First-principles data

With DFT (r2SCAN), we obtain for Pd substituting for Si in Mg2SiO4 in Cmc21 (25% Pd) (remark: doubtful) a computed max. energy gap near E_F of 2.473 eV. Experimentally, undoped Mg2SiO4 (forsterite, olivine, Pnma) has a band gap of 8.8 eV (approximate).

With MN15, we obtain for a Na dopant on a Si site in rutile-type SiO₂ (1 in 16) a computed max. energy gap near E_F of 7.418 eV, a total magnetization of the cell of 2.999 Bohr magnetons and a max. atomic spin moment m_s of 0.338 Bohr magnetons. In experiments on undoped SiO2 (P42/mnm), the optical gap is 8.75 eV (single crystal, 290 K, optical absorption threshold).